First-principles data

orthorhombic Sc2Pt3IrGe4 (C222) by PBEsol → average DOS within approximately ±0.4 eV of the Fermi level 0.452 states/eV per atom
monoclinic Pd2Au(0 0 1) surface (C2/c), film 6.9 angstroms in thickness by LDA → average DOS within approximately ±0.2 eV of the Fermi level 1.865 states/eV per atom
monoclinic Zn2Ge2SbP3 (C2) by HSE06 → conduction-band effective mass 0.15 m_0
orthorhombic lanthanum titanium trioxide (Pnma), Zr_Ti, 1 out of 8 by vdW-DF-C09 (remark: doubtful: the cells may be in different spin or electronic states, so their differences needn't come from the stated change) → average DOS within approximately ±0.4 eV of the Fermi level 0.485 states/eV per atom
CuAl2-type iron digermanide, Cu_Ge, 1 out of 16 by PBEsol → substitution energy 0.7 eV
monoclinic NiC2N2S2 (C2/m) by LDA (remark: doubtful) → computed width of the largest electronic gap close to EF 1.628 eV [measured: band gap = 2.5 eV (powder, diffuse reflectance)]
tetragonal Ti3In (P4/mmm) by PBEsol → cell volume per atom 18 Å^3/atom
Nb2Te (P4/nmm), sheet, 1 layer by r²SCAN+D3(BJ)-ATM → ΔEf -0.3 eV atom⁻¹
tetragonal Cu2InAlSe4 (I-42m) by PBEsol → lowest zone-center optical phonon frequency (negative if imaginary) 54.07 cm-1
Li2TlCl3 (Immm), (010) surface, 12.8 Å film by vdW-DF-C09 → computed band gap 3.5 eV
monoclinic Na5NpO6 (C2/m), V_O[0] (site 2 of 2), vs. pure elements, 36 atoms/cell by MACE-MPA-0+D3(BJ) (machine-learned potential) → E_f 3.3 eV
orthorhombic ordered BaSn0.5Ge0.5(0 1 0) surface (Amm2), film 7.7 angstroms in thickness by PBEsol → work function Φ 3.1 eV
orthorhombic ordered Ge0.5Si0.5O2 (Cmmm) by HSE06 → computed width of the largest electronic gap close to EF 5.382 eV, computed HOMO-LUMO energy gap ΔEHL 5.382 eV
tetragonal Zr2TiNi (P4mm) by EAM (force field) (remark: doubtful: it relaxed to a cell whose proportions differ from the given one's by over 8%) → G_VRH 38.38 GPa, Hill-averaged Young's modulus 103.2 GPa, elastic stiffness coefficient c11 139.6 GPa, elastic stiffness coefficient c12 88.43 GPa, elastic stiffness coefficient c13 101.7 GPa, elastic stiffness coefficient c33 128.3 GPa
monoclinic HfWO5 (Pm) by r2SCAN → computed width of the largest electronic gap close to EF 1.860 eV, computed HOMO-LUMO energy gap ΔEHL 1.860 eV
rhombohedral MoSiC2(11-20) surface (R3m), film 7.7 angstroms in thickness by PET-MAD-S 1.6 (machine-learned potential) → surface energy 2.1 J m-2
monoclinic BaTa2Se5S (Cm) by r2SCAN → cell volume per atom 30 Å^3/atom
tetragonal Ca2Ni3ZnSi4 (P-4m2) by r2SCAN → a 3.986 Å, cell length c 9.721 Å
Ag2HfCl6, Pb_Ag in a sheet, 1 out of 8 by PBEsol → computed HOMO-LUMO energy gap ΔEHL 0.000 eV
InAlP2 (Aem2), Cd substituting for In (site 1 of 2), 1 in 8 by r2SCAN → a 8.039 Å, length of lattice vector b 7.980 Å, cell length c 11.43 Å, mean distance between the dopant and its 4 nearest neighbours 2.551 Å, change in average atomic volume -0.141 %
monoclinic ordered Sn0.6Si0.4 (Cm), V_Sn[0] (site 1 of 6), 30-atom simulation cell by r2SCAN → average outward displacement of the defect's nearest neighbors -0.529 Å, maximum change in position of a host atom 0.578 Å
cubic PuRu(1 1 0) surface (Pm-3m), film 7.0 angstroms in thickness by r2SCAN (remark: doubtful) → computed band gap 0.0 eV
Ir3Co4 (R3m) by BEEF-vdW (remark: doubtful: it includes the strain energy of another functional's geometry) → ΔEf 0.1 eV atom⁻¹
Ti3W (Cmcm), (001) surface, 8.8 Å film by r2SCAN → surface energy 2.1 J m-2
NbPd14Ag (P4/mmm), neutral Pd vacancy (site 3 of 5), 32-atom cell by PBEsol → average DOS within approximately ±0.4 eV of the Fermi level 1.110 states/eV per atom
orthorhombic Al4PAsSb2 (Amm2), Al_Sb[0], 48-atom simulation cell by PBEsol (remark: doubtful) → M_tot per cell 0.243 μB, maximum site-projected spin moment 0.036 μB
hexagonal BeZn2STe2(10-10) surface (P63mc), film 6.9 angstroms in thickness by r²SCAN+rVV10+SOC → electron affinity (EA) 3.4 eV
MgTi2Ga2 (P4/mbm), (100) surface, 10.4 Å film by EV93 → average DOS within approximately ±0.2 eV of the Fermi level 0.889 states/eV per atom
tetragonal ordered Hf0.2Ti0.8C (I4/mmm) by PBEsol → computed band gap 0.0 eV
SrMgAgAl2 (Imm2) by HSE06 → average DOS within approximately ±0.4 eV of the Fermi level 0.409 states/eV per atom
tetragonal BaSr2SnO (P4/mmm) by AM05 → bulk modulus 45 GPa
orthorhombic Ti5Mn3In (Imm2) by vdW-DF-cx → computed band gap 0.0 eV